Formula; Symmetry; System; Theory; Remark; Result; lab value
Mn6SnBi; P-6m2, #187; (11-20)-plane biaxial strain: -3%; PET-OMat-S (machine-learned potential); -; "energy relative to the unstrained cell 29.29 meV/atom; mean in-plane stress, positive in tension -11.49 GPa"; -
CaZn3O4; Amm2; -; WC; without LO-TO splitting; top optical phonon 599 cm⁻¹; -
ScBCO; -; two-dimensional crystal; DFT (PBEsol); doubtful; electron affinity 4.23 eV; -
iron; I4/mmm, #139; -; CHGNet 0.3.0 (machine-learned potential); -; volume 10.7 Å³ per atom; Fe (Im-3m): volume 11.78 Å³/atom (diffraction)
ordered Sn0.5Si0.5C; P3m1, #156; -; DFT (PBE); -; energy of formation 0.42 eV per atom; -
PbV5Ge6; P3m1, #156; -; DFT (PBE); doubtful: the cell's symmetry or starting geometry may have kept it from a lower structure; volume 21.7 Å³ per atom; -
Ta3Nb4N7; I4/mmm, #139; I4/mmm chemical order, 57% hetero-pairs; PET-OMat-S (machine-learned potential); without LO-TO splitting; top optical phonon 578 cm⁻¹; -
NiAg; P6_3/mmc, #194; -; DFT (PBE); doubtful; net moment 0.15 μB per atom; -
InGaAlAs3; Pmm2, #25; -; DFT (PBEsol); -; "lattice constant a 4.110 Å; lattice constant b 12.35 Å; lattice constant c 5.808 Å; density 4.916 g/cm³; mean distance to the nearest neighbour 2.488 Å; shortest distance from As to its first shell of neighbours 2.453 Å"; -
FeMn2Ni3; P4mm, #99; -; DFT (PBEsol); -; net moment 0.90 μB per atom; -
HfNiSi2; P4/mmm, #123; -; PET-OMat-S (machine-learned potential); -; bulk modulus 134 GPa; -
ordered WS0.75Se1.25; Cm, #8; (100)-plane biaxial strain: -1.5%; CHGNet 0.3.0+D3(BJ) (machine-learned potential); -; "energy relative to the unstrained cell 5.168 meV/atom; mean in-plane stress, positive in tension -3.031 GPa"; -
aluminum thiophosphate; P-42c, #112; (001)-plane biaxial strain: +0.8%; PBE+D3(BJ); without LO-TO splitting; top optical phonon 579 cm⁻¹; -
indium monosulfide; I4/mcm, #140; -; DFT (PBEsol); without LO-TO splitting; top optical phonon 331 cm⁻¹; InS (Pnnm): highest zone-centre phonon 317.6 cm⁻¹ (single crystal, 300 K, Raman scattering)
LaLuAl2O6; Pmma, #51; -3.6% equibiaxial strain in (010), other strain components zero; SevenNet-0 (machine-learned potential); -; "energy relative to the unstrained cell 42.98 meV/atom; mean in-plane stress, positive in tension -19.61 GPa"; -
Ta3FeS6; P6_322, #182; -; HSE06 hybrid DFT; -; largest spin moment on one atom 1.327 μB; -
RuCo3Si8; C2/m, #12; -; DFT (PBEsol); -; density of states within about 0.4 eV of the Fermi level 0.407 states/eV per atom; -
HfCo6Ge6; P6/mmm, #191; (0001)-plane biaxial strain: -1.2%; DFT (PBE); -; density of states within about 0.4 eV of the Fermi level 0.662 states/eV per atom; -
O2-type lithium cobaltate; -; (0001)-plane biaxial strain: -0.75%; DFT (PBEsol); doubtful; static permittivity 15.3; -
BaAl2HfO6; R32, #155; -; DFT (PBEsol); -; volume 10.8 Å³ per atom; -
TaCo2Ag; P4/mmm, #123; -; DFT (PBE); without LO-TO splitting; top optical phonon 252 cm⁻¹; -
Ti3PtSi4; Pm; -; WC; -; density of states within about 0.2 eV of the Fermi level 0.633 states/eV per atom; -
elpasolite Rb2NaAlF6; Fm-3m, #225; -; PBEsol+D3; -; volume 14.0 Å³ per atom; -
YGaN2; I4_1/amd, #141; -; HSE06@PBE; -; calculated band gap 2.81 eV; -
PbGeMoO6; P312; -; rVV10; -; hole mass (harmonic mean over directions) 0.640 m_e; -
6H-silicon carbide; P6_3mc, #186; -; r2SCAN meta-GGA; -; energy of formation -0.36 eV per atom; formation enthalpy -65.2 kJ/mol, or -0.338 eV/atom (6H, 298 K)
ordered Ta0.5Nb0.5P; Imm2, #44; -; PET-MAD-S 1.6 (machine-learned potential); -; lowest optical phonon at the zone centre (negative if imaginary) 162.7 cm⁻¹; -
osmium disulfide; Pnnm, #58; -; DFT (PBEsol); -; "density 9.205 g/cm³; mean distance to the nearest neighbour 2.317 Å; lattice constant a 4.511 Å; lattice constant b 5.627 Å; lattice constant c 3.616 Å; mean distance from the Os site to its 6 nearest neighbours 2.336 Å"; OsS2 (cubic, Pa-3): density 9.47 g/cm³
Fe9CoPd2; P4/mmm, #123; (001)-plane biaxial strain: +1.5%; PET-OMat-S (machine-learned potential); -; volume 12.6 Å³ per atom; -
HfRuN2; P4/mmm, #123; -; rSCAN; doubtful: it includes the strain energy of another functional's geometry; energy of formation -0.83 eV per atom; -
YLuCl6; -; two-dimensional crystal, biaxially strained in plane by +3%; DFT (PBEsol); -; electron affinity 3.12 eV; -
ordered Sn0.125Si0.375Ge0.5; P3m1, #156; -; DFT (PBE); -; density of states within about 0.2 eV of the Fermi level 0.086 states/eV per atom; -